crystal & space group & case & functional & remark & ω_max(Γ) [cm^-1] & measured \\
\hline
Co1 Cu2 Ni3 & #156 & - & DFT (r2SCAN) & without LO-TO splitting & 295 & - \\
Bi2 Na1 & #227 & - & MACE-MPA-0 (machine-learned potential) & without LO-TO splitting & 81 & - \\
Ca2CuO3 & Immm & - & DFT (r2SCAN) & without LO-TO splitting & 664 & highest zone-centre phonon 670 cm⁻¹ (powder, FTIR transmission) \\
O2 Sr1 Zn1 & #166 & ε_biax = -2% in the (10-10) plane & DFT (PBEsol) & without LO-TO splitting & 781 & - \\
HfZr2N2 & Immm & - & hybrid DFT (HSE06) & without LO-TO splitting & 551 & - \\
Mg2CdZn2S5 & I-4m2 & - & DFT-LDA & without LO-TO splitting & 421 & - \\
As2 S1 Sn2 Te4 & #164 & with the lattice vectors of Sn2Sb2STe4 & DFT-LDA & without LO-TO splitting & 193 & - \\
delafossite YCuO2 & #166 & applied [11-20]–[1-100] shear of +3% & DFT (PBEsol) & without LO-TO splitting & 674 & - \\
Cd1 In4 Sb4 Se1 & #160 & - & DFT (r2SCAN) & without LO-TO splitting & 202 & - \\
Ga2 In2 S3 Se1 & #8 & - & SevenNet-0+D3(BJ) (machine-learned potential) & without LO-TO splitting & 314 & - \\
BClBrI & P21/m & at 1 GPa & rVV10 & without LO-TO splitting & 839 & - \\
Hg7 S1 Se7 Zn1 & #156 & - & DFT (PBEsol) & without LO-TO splitting & 255 & - \\
Cl1 F6 K1 & #148 & - & DFT (r2SCAN) & without LO-TO splitting & 572 & - \\
Hf2InN & R3m & - & DFT (PBEsol) & without LO-TO splitting & 534 & - \\
BaCdIn3 & I-4m2 & -2% uniaxial strain along [100] & DFT (PBEsol) & without LO-TO splitting & 164 & - \\
Ba2 Cu2 S1 Se1 Te1 & #8 & under biaxial strain of +2% in the (001) plane, other dimensions fixed & hybrid DFT (HSE06) & without LO-TO splitting & 239 & - \\
Bi1 S2 Te1 & #5 & - & PET-OMat-S+D3(BJ) (machine-learned potential) & without LO-TO splitting & 300 & - \\
Au2SnSb & R-3m & -1.5% biaxial strain in the (11-20) plane & DFT (r2SCAN) & without LO-TO splitting & 131 & - \\
Mg3 O2 Se1 & #71 & - & PBEsol+D3(BJ) & without LO-TO splitting & 440 & - \\
Ta3NbNi2 & Fmm2 & - & DFT (r2SCAN) & without LO-TO splitting & 340 & - \\
Ba3Ga2O6 & I4/mmm & - & MACE-MPA-0 (machine-learned potential) & without LO-TO splitting & 556 & - \\
2H-WS2 & P63/mmc & +6.75% shear strain between [0001] and [1-100] & PET-MAD-S 1.6+D3(BJ) (machine-learned potential) & without LO-TO splitting & 424 & unstrained WS2 (P63/mmc): highest zone-centre phonon 438.3 cm⁻¹ (powder, 300 K, infrared reflectance) \\
As4 Be1 Cd1 Si2 & #82 & [001] axis strained uniaxially by -1.5% & DFT (PBEsol) & without LO-TO splitting & 477 & - \\
C1 Ge3 Si6 & #8 & uniaxial ε_[001] = +3%, ε_⊥ = 0 & DFT (PBEsol) & without LO-TO splitting & 602 & - \\